Calculated properties

Compound, Space group, System, Theory, Remark, Result, experiment
Au5NiSb, P4/mmm, in the unit cell of Au5NiAs, r2SCAN, -, bulk modulus B 158 GPa, -
C12H18Cd2Cl4N6S2, P-1, -, PBEsol+D3, doubtful, effective mass of electrons 2.81 mₑ, -
NiMoCl6, R-3, -, vdW-DF2, -, magnetic moment 0.00 μB/atom, -
PdPt2Ni4, C2/m, -, PET-OMat-S (machine-learned potential), -, bulk modulus B 202 GPa, -
Mg3HgZn4Se8, P3m1, under biaxial strain of -1% in the (0001) plane, HSE06, -, out-of-plane strain normal to (0001) 0.727 %, -
cesium monouranate, I4/mmm, under biaxial strain of +0.75% in the (001) plane, r2SCAN, -, theoretical lowest direct bandgap 2.063 eV, -
B20 PtAl, P213, uniaxial [110] strain of +0.5%, HSEsol, -, "near-Fermi-level density of states (DOS, window half-width ≈ 0.2 eV) 0.149 states/eV per atom; strain energy per atom 0.249 meV/atom; stress along the uniaxial loading direction (positive for tension) 1.157 GPa", -
Mn2GeCl6, C2/m, udud magnetic order, CAM-B3LYP, -, largest atomic spin magnetic moment 4.537 μ_B; energy relative to the ferromagnetically initialized state -2.413 meV per Mn atom, -
BaNbO3, Pm-3m, pressure: 12 GPa, PBEsol, -, ν_H 0.292; longitudinal acoustic velocity (polycrystalline average) 7.373 km/s; shear sound speed (polycrystalline) 3.995 km/s; elastic Debye temperature θ_D 568.0 K, -
Mo2PtNiSi2, F-43m, -, PET-OMat-S (machine-learned potential), without LO-TO splitting, highest optical phonon frequency at Γ 330 cm-1, -
Sc6WO12, R-3, "[1-100] axis strained by +2%, remaining dimensions unchanged", MACE-MPA-0 (machine-learned potential), -, strain energy per atom 3.618 meV/atom; stress along the uniaxial loading direction (positive for tension) 4.854 GPa, -
nitrogen, P-1, uniaxial [010] strain of -0.75%, MACE-MPA-0+D3(BJ) (machine-learned potential), -, V/N 23.4 Å3/atom, -
C2N4O4Se3, C2/c, -, PBEsol+D3, -, theoretical energy band gap 1.35 eV, -
scandium bismuthide, Pm-3m, -, rMS-RPBEl, -, "near-Fermi-level density of states (DOS, window half-width ≈ 0.2 eV) 1.412 states/eV per atom", -
Mg2YTaO6, R3, -, r2SCAN, -, theoretical lowest direct bandgap 4.988 eV, -
Si5Se6, C2/m, -, MACE-MPA-0 (machine-learned potential), -, bulk modulus B 30 GPa, -
Fe4Pt5Ni, P4/mmm, -, r2SCAN, -, "near-Fermi-level density of states (DOS, window half-width ≈ 0.2 eV) 0.774 states/eV per atom; spin polarization around the Fermi energy -62.50 %; largest atomic spin magnetic moment 3.256 μ_B", -
Os3O6Br5Cl, Fmm2, "[100] axis strained by +2%, remaining dimensions unchanged", LDA, -, "near-Fermi-level density of states (DOS, window half-width ≈ 0.4 eV) 0.702 states/eV per atom", -
WMo2Pt2, I4mm, -, WC, doubtful: it includes the strain energy of another functional's geometry, formation energy from the elements -0.12 eV atom⁻¹, -
L12 Ni3Ge, Pm-3m, -, MS-B86bl, -, "near-Fermi-level density of states (DOS, window half-width ≈ 0.2 eV) 0.593 states/eV per atom; mean Fermi speed 1.562 10⁵ m/s", -
CuHg2GaTe4, I-4, -, MACE-MPA-0 (machine-learned potential), -, G_Hill 15.77 GPa; Young's modulus (Voigt–Reuss–Hill average) 41.61 GPa; C11 51.08 GPa; C12 32.23 GPa; C13 32.30 GPa; C33 50.48 GPa, -
CrCo2PdN, P4/mmm, -, HSE03, -, magnetic moment 1.36 μB/atom, -
MoCu, Pmma, -, PBEsol, -, formation energy from the elements 0.23 eV atom⁻¹, -
LaAu4Ga3, P4/mmm, -, HSE06, -, V/N 20.2 Å3/atom, -
Ta10Nb3, P-1, pressure: 6 GPa, r2SCAN, -, "near-Fermi-level density of states (DOS, window half-width ≈ 0.4 eV) 1.243 states/eV per atom", -
WMo3Se8, P-6m2, "-3% biaxial strain in the (0001) plane, other dimensions held", HSE06+D3, -, theoretical energy band gap 1.39 eV, -
CuPtF6, P-1, -, PBEsol, -, magnetic moment 0.12 μB/atom, -
CdMg2ZnS4, P3m1, "ordered, space group P3m1, 30% unlike pairs", BLYP, doubtful: it includes the strain energy of another functional's geometry, formation energy from the elements -1.18 eV atom⁻¹, -
P8Se11S, P1, -, rev-vdW-DF2, -, theoretical lowest direct bandgap 1.643 eV, -
trinickel tetraselenide, Fd-3m, under biaxial strain of +1% in the (001) plane, HSE06, -, V/N 17.3 Å3/atom, unstrained Ni3Se4 (C2/m): volume 16.79 Å³/atom (diffraction)
monoclinic magnesium tungsten oxide, -, under biaxial strain of +1% in the (001) plane, G0W0+BSE, -, E_B of the lowest-lying direct exciton 1.091 eV; optical gap (lowest bright exciton) 4.495 eV; BSE refractive index at 589 nm 2.127, "unstrained MgWO4 (P2/c): refractive index 2.2027 (at 633 nm, greatest principal value, prism coupler)"
Hf2MoSnTe6S2, P2/m, -, r²SCAN+rVV10, -, V/N 29.0 Å3/atom, -